{"formula": "ScHfP2", "sg": "R-3m, No. 166", "xc": "PBEsol", "ΔHf [eV per atom]": -1.5}
{"formula": "InGa3N4", "sg": "Amm2, No. 38", "case": "(001)-plane biaxial strain: +2%", "xc": "PBEsol", "calculated band gap [eV]": 0.8, "measured": "InGa3N4 (alloy, P63mc): band gap 2.55 eV (film, 105 nm, 295 K, optical transmission)"}
{"formula": "Ca3CdO4", "sg": "Cmmm", "xc": "r²SCAN+D3(BJ)-ATM", "ε∞ (isotropic average)": 3.884, "directionally averaged long-wavelength refractive index": 1.971}
{"formula": "kotulskite (PdTe)", "case": "(0001) plane strained biaxially by +1%, remaining dimensions unchanged", "xc": "HSE06", "density of states N(E) averaged over approximately EF ± 0.2 eV [states/eV per atom]": 0.401, "mean Fermi velocity ⟨vF⟩ [10⁵ m/s]": 6.800, "E_strained − E_unstrained [meV/atom]": 3.359, "mean biaxial stress (tension positive) [GPa]": 2.439}
{"formula": "Cu2CdPbSe2Te2", "sg": "Fmm2", "case": "at 2 GPa", "xc": "r²SCAN+rVV10", "density of states N(E) averaged over approximately EF ± 0.2 eV [states/eV per atom]": 0.197}
{"formula": "Ru2Ni", "sg": "P-3m1", "xc": "LDA", "remark": "doubtful: it includes the strain energy of another functional's geometry", "ΔHf [eV per atom]": 0.2}
{"formula": "VSb2", "sg": "I4/mcm, No. 140", "xc": "SG4", "remark": "without LO-TO splitting", "ω_max(Γ) [1/cm]": 246}
{"formula": "RhCu3", "sg": "Pmmm, No. 47", "xc": "r2SCAN", "electrical resistivity at 300 K [μΩ cm]": 12}
{"formula": "AgCu", "sg": "R-3m, No. 166", "xc": "PET-OMAD-S (machine-learned potential)", "ΔHf [eV per atom]": 0.1}
{"formula": "Zr2HfC3", "sg": "Immm, No. 71", "xc": "r2SCAN", "theoretical density [g cm⁻³]": 8.532, "mean distance to the closest neighbouring atom [Å]": 2.337, "lattice parameter along the a axis [Å]": 3.315, "cell parameter along the b axis [Å]": 4.688, "c [Å]": 9.945, "average distance from the Hf site to its 6 nearest neighbors [Å]": 2.335}
{"formula": "Ti3WAu2", "sg": "P4/mmm, No. 123", "xc": "r2SCAN", "remark": "doubtful", "net spin moment [μB/atom]": 0.2}
{"formula": "Ta4Pt", "sg": "Fmmm", "xc": "EAM (force field)", "remark": "doubtful: it relaxed to a cell whose proportions differ from the given one's by over 8%", "lowest zone-centre optic mode frequency (negative when imaginary) [1/cm]": 34.54}
{"formula": "Ni5Al", "sg": "Cmmm, No. 65", "xc": "HSE06", "remark": "doubtful", "lowest zone-centre optic mode frequency (negative when imaginary) [1/cm]": -286.6}
{"formula": "SrPdMnGe2", "sg": "F222, No. 22", "xc": "PBEsol", "net spin moment [μB/atom]": 0.6}
{"formula": "Nb2W5", "sg": "R-3m, No. 166", "case": "(0001)-plane biaxial strain: +1%", "xc": "HSE06", "remark": "doubtful: differences from other cells or methods may come from unequal k-meshes, smearings or other settings; without LO-TO splitting", "ω_max(Γ) [1/cm]": 251}
{"formula": "SnSi7", "sg": "Pmm2, No. 25", "xc": "M11", "calculated minimum vertical band gap [eV]": 5.143}
{"formula": "TiO", "sg": "P-62m, No. 189", "case": "(10-10)-plane biaxial strain: -2.4%", "xc": "PBEsol", "remark": "without LO-TO splitting", "ω_max(Γ) [1/cm]": 612}
{"formula": "HgF2", "sg": "Pnma", "xc": "PBEsol", "remark": "doubtful", "ε∞ (isotropic average)": 4.455, "directionally averaged long-wavelength refractive index": 2.111}
{"formula": "W3VGeSi7", "sg": "P4mm, No. 99", "xc": "HSE06", "density of states N(E) averaged over approximately EF ± 0.4 eV [states/eV per atom]": 0.179}
{"formula": "Pb2CdSn2S5", "sg": "R-3m, No. 166", "xc": "PET-OMat-S (machine-learned potential)", "ΔHf [eV per atom]": -0.5}
{"formula": "TiSnPtSe6", "sg": "P3m1, No. 156", "case": "(0001)-plane biaxial strain: +1.2%", "xc": "SCAN+rVV10", "calculated band gap [eV]": 0.0}
{"formula": "PbGe4SeTe4", "sg": "I4/mmm, No. 139", "xc": "PET-MAD-S 1.6 (machine-learned potential)", "lowest zone-centre optic mode frequency (negative when imaginary) [1/cm]": -104.2}
{"formula": "CaCu2SiTe4", "sg": "I-42m, No. 121", "xc": "r²SCAN+D4", "static dielectric constant ε0": 11}
{"formula": "CaPdCu4", "sg": "F-43m", "xc": "PBEsol", "bulk modulus [GPa]": 118}